DFT results

Task: estimate the PET-OMat-S (machine-learned potential) result for monoclinic Mn2SiMoO7 [Cm, #8].
Answer: Hill shear modulus 38.25 GPa, E_VRH 101.5 GPa, Hill-averaged Poisson ratio 0.327, isotropic aggregate V_P 6.118 km/s, v_t (polycrystal) 3.103 km/s and θ_D from elastic constants 438.8 K

Task: estimate the PET-OMAD-S (machine-learned potential) result for monoclinic ordered GeS0.2Te0.8 [Cm, #8] (+2.4% equibiaxial strain in (001)).
Answer: E(ε) − E(0) 5.024 meV atom⁻¹ and average of the two in-plane principal stresses (tension taken as positive) 1.322 GPa

Task: estimate the DFT-LDA result for rhombohedral Al2In2PAs3 [R3m, #160] (lattice parameters set to In2Ga2PAs3 values).
Answer: m_e* 0.06 mₑ

Task: estimate the MACE-MPA-0 (machine-learned potential) result for W2Mo2GeSi7 [Pm].
Answer: E_f -0.38 eV atom⁻¹

Task: estimate the GGA-PBE result for trigonal ordered AlAs0.5Sb0.5 [P3m1, #156].
Answer: computed band gap 0.33 eV

Q: What does DFT-LDA give for TiF [Fm-3m] (at 10 GPa)?
A: The electronic density of states near the Fermi level (within about 0.2 eV) is 1.004 states/eV per atom and the mean magnitude of the group velocity on the Fermi surface is 4.384 10⁵ m/s.

Task: estimate the GGA-PBEsol result for a sheet of SnTiSe3Te.
Answer: E_f -0.59 eV atom⁻¹

Q: What does r2SCAN meta-GGA give for Zr3WGe3Si5 [P2]?
A: The Zr-site bond distance averaged over the first neighbor shell is 2.934 Å.

Q: What does r2SCAN meta-GGA give for In [I4/mmm]?
A: The electronic density of states near the Fermi level (within about 0.2 eV) is 0.416 states/eV per atom and the mean magnitude of the group velocity on the Fermi surface is 15.83 10⁵ m/s.

Task: estimate the GGA-PBE result for AgCuAu2Sn2 [Cmcm] (+1.2% biaxial strain in the (001) plane).
Answer: electronic density of states near the Fermi level (within about 0.4 eV) 0.352 states/eV per atom and average of the two in-plane principal stresses (tension taken as positive) 1.169 GPa

Q: What does DFT-LDA give for tetragonal Al12AgNiRh2 [I4/mmm, #139] (pressurized to 8 GPa)?
A: The electronic density of states near the Fermi level (within about 0.4 eV) is 0.333 states/eV per atom.

Q: What does GGA-PBEsol give for tetragonal MnIrKAs2 [I-4m2, #119]?
A: The total magnetic moment per atom is 0.39 μ_B/atom.

Task: estimate the r2SCAN meta-GGA result for InAlO3 [Pm-3m].
Answer: Hill-averaged Poisson ratio 0.287, isotropic aggregate V_P 7.315 km/s, v_t (polycrystal) 4.000 km/s and θ_D from elastic constants 619.5 K

Q: What does PET-OMat-S (machine-learned potential) give for orthorhombic NiPdGe2 [Pmn21, #31] (-3.6% equibiaxial strain in (001))?
A: The mean atomic volume is 14.9 Å³ per atom.

Q: What does PBE+U give for Ba3FeGe5O14 [P1]?
A: The largest atomic spin magnetic moment is 3.750 μB.

Task: estimate the GGA-PBE result for Na2NbAsO6 [R32].
Answer: mean atomic volume 15.1 Å³ per atom

Q: What does HSE06@PBE give for monoclinic Mo2W2S3Te5 [Pm, #6]?
A: The computed smallest valence-to-conduction band gap at the same k-point is 1.338 eV.

Q: What does GGA-PBE give for In3SbBi2 [P3m1] (remark: doubtful)?
A: The electronic density of states near the Fermi level (within about 0.2 eV) is 0.072 states/eV per atom.

Q: What does r2SCAN meta-GGA give for alpha-tungsten carbide?
A: The softest optical mode frequency at q = 0 (negative if unstable) is 568.8 cm^-1.

Task: estimate the GGA-PBEsol result for orthorhombic HfZrSiO6 [P2221, #17] (0% unlike-species pairs, P2221 ordering).
Answer: ΔE vs. P2 order 0.015 meV atom⁻¹

Task: estimate the vdW-DF-C09 result for trigonal Ge2SbScS5 [P3m1, #156].
Answer: mean atomic volume 21.1 Å³ per atom

Task: estimate the GGA-PBEsol result for theta-aluminum oxide (ε_biax = -4.5% in the (001) plane, all other strains zero).
Answer: mean nearest-neighbor separation 1.754 Å, smallest first-neighbour distance of aluminum 1.728 Å and first-shell Al bond distance (max.) 1.918 Å

When unstrained Bi2Se3 (rhombohedral alpha, R-3m) is measured, the band gap is 0.35 eV.
Task: estimate the PBE+D3(BJ) result for Bi2Se3 [Pnma] (-1% biaxial strain in the (100) plane).
Answer: computed band gap 0.87 eV

Q: What does SevenNet-l3i5+D3(BJ) (machine-learned potential) give for tetragonal Nb2ScLaO8 [I-4, #82]?
A: The second-order elastic constant C11 is 210.4 GPa, the second-order elastic constant C12 is 134.0 GPa, the second-order elastic constant C13 is 85.87 GPa, the second-order elastic constant C33 is 179.6 GPa and the second-order elastic constant C44 is 22.53 GPa.

Task: estimate the GGA-PBEsol result for monoclinic ordered Co2Si0.75Ge0.25 [Pm, #6].
Answer: total magnetic moment per atom 0.15 μ_B/atom

Task: estimate the GGA-PBE result for trigonal Ir2Si3 [P-3m1, #164].
Answer: electronic density of states near the Fermi level (within about 0.2 eV) 0.235 states/eV per atom

Q: What does GGA-PBEsol give for orthorhombic CuK2Sb [Cmcm, #63] (+1% equibiaxial strain in (001))?
A: The harmonic mean of the directional hole effective masses is 1.321 mₑ.

Q: What does GLLB-SC give for orthorhombic Cd4PTe2Br [Pmm2, #25] (uniaxial strain ε = +2.4% along [100])?
A: The computed smallest valence-to-conduction band gap at the same k-point is 1.058 eV.

Experimentally, Cs3Bi (phase not stated) has a band gap of 0.55 eV.
Q: What does GGA-PBEsol give for hexagonal cesium bismuthide [P63/mmc, #194]?
A: The computed band gap is 0.00 eV.

Q: What does GGA-PBEsol give for monoclinic ordered Ge0.25Si0.75O2 [C2, #5] ([100] axis strained by -2.4%, remaining dimensions unchanged)?
A: The computed smallest valence-to-conduction band gap at the same k-point is 4.617 eV.

Task: estimate the GFN1-xTB (tight binding) result for rhombohedral AlIn6P5As2 [R3m, #160] (+1.5% equibiaxial strain in (0001)).
Answer: mean atomic volume 26.4 Å³ per atom

Q: What does HSE06@PBE give for Li3NbS4 [P-43m] (+0.75% biaxial strain in the (001) plane)?
A: The computed smallest valence-to-conduction band gap at the same k-point is 4.345 eV.